Simulation summary

Within TPSSh, Nb2OsNiSn2 in I-42d is found to have a computed bandgap energy of 0.62 eV. HgP2 in P63/mmc (at 4 GPa) was studied in HSE06+D3(BJ), where its computed bandgap energy equals 0.00 eV. Ge7C9 in P3m1 was studied in DFT (PBEsol), where its computed bandgap energy equals 0.00 eV. tetragonal InZnSr4 in P4/mmm (ε_[001] = +1.2%, uniaxial) was studied in hybrid DFT (HSE06), where its computed bandgap energy equals 0.00 eV. trigonal ZnBeSeTe in P3m1 was studied in hybrid DFT (HSE06), where its computed bandgap energy equals 2.30 eV. Within M08-HX, CdZn4Se4Te in R3m is found to have a computed bandgap energy of 3.19 eV. As measured, CdTe (P63mc) has a band gap of 1.47 eV (film, UV-Vis absorption). Within hybrid DFT (HSE06), hexagonal cadmium telluride (+1.5% biaxial (11-20) strain at constant perpendicular cell length) is found to have a computed bandgap energy of 1.41 eV. CsCl-type PdLi was studied in WC, where its computed bandgap energy equals 0.00 eV. Within B1WC, ZnBeSi2As4 in I-4 is found to have a computed bandgap energy of 1.82 eV. BiSbSe3 in Pmn21 was studied in DFT (LDA), where its computed bandgap energy equals 0.67 eV. Measurements on ZnPS3 (C2/m) find a band gap of 3.5 eV. Within HSE06+D3, rhombohedral ZnPS3 in R-3 is found to have a computed bandgap energy of 3.33 eV. Within TM, VMoSb4 in Cm is found to have a computed bandgap energy of 0.00 eV. Within DFT (PBEsol), trigonal HgLaNaBr6 in P312 (at a pressure of 1 GPa) is found to have a computed bandgap energy of 2.01 eV. tetragonal ZnSc6GeN8 in P-42m was studied in DFT (r2SCAN), where its computed bandgap energy equals 2.19 eV. Within hybrid DFT (HSE06), orthorhombic AlBP2 in Pmn21 (uniaxial strain ∥ [001]: +2.4%, transverse dimensions constant) is found to have a computed bandgap energy of 1.33 eV. orthorhombic GaRhCo5Mo in Pmmm was studied in PBEsol+SOC, where its computed bandgap energy equals 0.00 eV. triclinic Hg2Cd4S4TeSe in P1 (under biaxial strain of +4.5% in the (001) plane) was studied in hybrid DFT (HSE06), where its computed bandgap energy equals 0.86 eV. Within hybrid DFT (HSE06), tetragonal Ga2PN in P4/mmm (under biaxial strain of +2.4% in the (001) plane) is found to have a computed bandgap energy of 0.00 eV. Within r2SCAN+D3(BJ)+SOC, orthorhombic MoTiN2 in Amm2 (in the unit cell of WMoN2) is found to have a computed bandgap energy of 0.00 eV. Within optPBE-vdW, Ge2ZrTiO8 in Imm2 (on the lattice of Hf2ZrTiO8) is found to have a computed bandgap energy of 1.14 eV. rhombohedral CoZrGe2Si2 in R3m (in the unit cell of TiCoGe2Si2) was studied in DFT (PBEsol), where its computed bandgap energy equals 0.00 eV. monoclinic ScYSrTe4 in P2/m (under biaxial strain of +2.4% in the (001) plane) was studied in DD-RSH-CAM, where its computed bandgap energy equals 1.67 eV. NbCr3 in Immm was studied in HSE12s, where its computed bandgap energy equals 0.00 eV. NiAuTe in P4/nmm was studied in PBEsol+DMFT, where its computed bandgap energy equals 0.00 eV.